{"formula": "tetragonal Mn₂AlZn", "sg": "#123", "xc": "HISS", "theoretical band gap [eV]": 0.00}
{"formula": "triclinic C₁₆H₁₂N₈Te₂", "sg": "#2", "xc": "rVV10", "lowest zone-center optical phonon frequency (negative if imaginary) [cm⁻¹]": 40.52}
{"formula": "ZnHg2SSe2", "sg": "P3m1", "xc": "DFT-PBEsol", "density of electronic states g(E) within roughly 0.2 eV on either side of the Fermi level [states/eV per atom]": 0.428}
{"formula": "rhombohedral Fe₃RhSi₄", "sg": "#146", "xc": "MN15-L", "density of electronic states g(E) within roughly 0.2 eV on either side of the Fermi level [states/eV per atom]": 0.468, "spin polarization ratio near the Fermi energy [%]": -43.27, "largest atomic spin magnetic moment [μ_B]": 1.691}
{"formula": "Pt2Si", "sg": "P63/mmc", "xc": "DFT-r2SCAN", "mean atomic volume [Å³ per atom]": 15.0, "expt.": "Pt2Si (I4/mmm): volume = 15.49 Å³/atom (diffraction)"}
{"formula": "monoclinic ordered BeSiP₁.₅Sb₀.₅", "sg": "#5", "xc": "PET-OMAD-S (machine-learned potential)", "mean atomic volume [Å³ per atom]": 18.1}
{"formula": "orthorhombic ordered In₀.₇₅Al₀.₂₅P₀.₅Sb₀.₅", "sg": "#38", "xc": "N12-SX", "theoretical minimum vertical band gap [eV]": 0.800}
{"formula": "rhombohedral SiCl₃", "sg": "#148", "case": "under biaxial strain of -2.4% in the (0001) plane", "xc": "r²SCAN+D3(BJ)", "theoretical band gap [eV]": 5.48}
{"formula": "tetragonal Co₃Pt", "sg": "#139", "xc": "optB86b-vdW", "theoretical band gap [eV]": 0.00}
{"formula": "orthorhombic CaAu₂SiSe₄", "sg": "#23", "xc": "BLYP", "electron band mass [m₀]": 0.29}
{"formula": "cubic perovskite TlNiF3", "sg": "Pm-3m", "case": "-1% biaxial strain in the (110) plane", "xc": "Hartree-Fock", "theoretical band gap [eV]": 11.24}
{"formula": "rhombohedral Ti₂W₂C₃", "sg": "#166", "xc": "DFT-HSE06", "mean atomic volume [Å³ per atom]": 11.3}
{"formula": "CaTaNbCo3", "sg": "I4/mmm", "xc": "DFT-PBEsol", "elastic constant C13 [GPa]": 80.12, "elastic constant C33 [GPa]": 203.6, "elastic constant C44 [GPa]": 37.97, "largest atomic spin magnetic moment [μ_B]": 1.113, "ν (Hill average)": 0.335, "polycrystalline longitudinal sound velocity [km/s]": 4.713}
{"formula": "CsCdCO3F", "sg": "P-6m2", "xc": "SevenNet-0+D3(BJ) (machine-learned potential)", "mean atomic volume [Å³ per atom]": 15.9}
{"formula": "monoclinic TaSn₂S₃Te₂Se", "sg": "#8", "xc": "rev-vdW-DF2", "formation energy per atom [eV atom⁻¹]": -0.47}
{"formula": "orthorhombic BaMgAu₂Zn", "sg": "#22", "case": "I4̄m2-type ordering", "xc": "BEEF-vdW", "density of electronic states g(E) within roughly 0.4 eV on either side of the Fermi level [states/eV per atom]": 0.458}
{"formula": "hexagonal Fe₃Sn", "sg": "#194", "case": "+1% axial strain along [11̄00] at fixed cross-section", "xc": "DFT-PBEsol", "magnetization M [μ_B/atom]": 1.65, "expt.": "Fe3Sn (P63/mmc): net moment = 1.7 μB/atom (at 2 K, by SQUID magnetometry, on a single crystal)"}
{"formula": "trigonal In₈N₃As₄Sb", "sg": "#156", "xc": "OFR2", "theoretical band gap [eV]": 0.00}
{"formula": "IrPtGe2Si2", "sg": "R-3m", "xc": "r²SCAN+rVV10", "density of electronic states g(E) within roughly 0.2 eV on either side of the Fermi level [states/eV per atom]": 0.199}
{"formula": "Ta4RhNi", "sg": "I422", "xc": "DFT-r2SCAN", "B0 [GPa]": 235}
{"formula": "Heusler TiFe₂Sn", "sg": "#225", "xc": "SG4", "density of electronic states g(E) within roughly 0.2 eV on either side of the Fermi level [states/eV per atom]": 0.251, "mean Fermi velocity ⟨vF⟩ [10⁵ m/s]": 1.498, "G_VRH [GPa]": 119.3, "VRH-averaged elastic modulus E [GPa]": 300.1, "elastic constant C11 [GPa]": 362.1, "elastic constant C12 [GPa]": 127.8}
{"formula": "hexagonal CdNi₅", "sg": "#189", "xc": "DFT-r2SCAN", "density of electronic states g(E) within roughly 0.2 eV on either side of the Fermi level [states/eV per atom]": 1.302, "spin polarization ratio near the Fermi energy [%]": -73.31, "largest atomic spin magnetic moment [μ_B]": 0.711}
{"formula": "monoclinic ordered K₀.₅Rb₂.₅AgBr₂", "sg": "#12", "xc": "PET-MAD-S 1.6 (machine-learned potential)", "mean atomic volume [Å³ per atom]": 42.3}
{"formula": "ZnInAsSe", "sg": "R3m", "xc": "WC", "B0 [GPa]": 59}
{"formula": "trigonal Ge₄Si₇C", "sg": "#156", "case": "under biaxial strain of -0.75% in the (0001) plane", "xc": "DFT-r2SCAN", "strain energy per atom [meV atom⁻¹]": 1.490, "direction-averaged in-plane stress σip (positive for tension) [GPa]": -1.664}
{"formula": "tetragonal scheelite bismuth orthovanadate", "sg": "#88", "xc": "DFT-PBEsol", "electron band mass [m₀]": 1.05}
{"formula": "ZrPt4Se8Te2", "sg": "P3m1", "xc": "HSE06+D3(BJ)", "remark": "doubtful: it includes the strain energy of another functional's geometry", "formation energy per atom [eV atom⁻¹]": -0.55}
{"formula": "trigonal MnFe₂Co₄Pt₂", "sg": "#156", "case": "under biaxial strain of -2% in the (0001) plane", "xc": "DFT-HSE06", "remark": "doubtful: the cells may be in different spin or electronic states, so their differences needn't come from the stated change", "density of electronic states g(E) within roughly 0.2 eV on either side of the Fermi level [states/eV per atom]": 0.307, "spin polarization ratio near the Fermi energy [%]": -25.28, "largest atomic spin magnetic moment [μ_B]": 3.634}
{"formula": "Sr2CuH6", "sg": "P-3m1", "xc": "DFT-HSE06", "remark": "doubtful: it includes the strain energy of another functional's geometry", "formation energy per atom [eV atom⁻¹]": -0.26}
{"formula": "hexagonal Cr₃GaC₂", "sg": "#194", "case": "[112̄0] axis strained uniaxially by -0.5%", "xc": "DFT-PBEsol", "magnetization M [μ_B/atom]": 0.23}
{"formula": "tetragonal V₂Ni₃", "sg": "#139", "xc": "DFT (LDA)", "density of electronic states g(E) within roughly 0.2 eV on either side of the Fermi level [states/eV per atom]": 1.020}
{"formula": "orthorhombic Mg₂CdY₃Cu₃", "sg": "#38", "xc": "r²SCAN+D3(BJ)-ATM", "mean atomic volume [Å³ per atom]": 20.7}